In the lab, MgTiO3 (R-3) shows a volume of 10.26 Å³/atom (diffraction).
Task: estimate the rigid-ion Morse (force field) result for orthorhombic perovskite MgTiO3 (Pnma).
Answer: volume per atom 10.1 A^3/atom

Task: estimate the GFN1-xTB (tight binding) result for SnSiGe<sub>2</sub> (I-42d, #122).
Answer: volume per atom 25.2 A^3/atom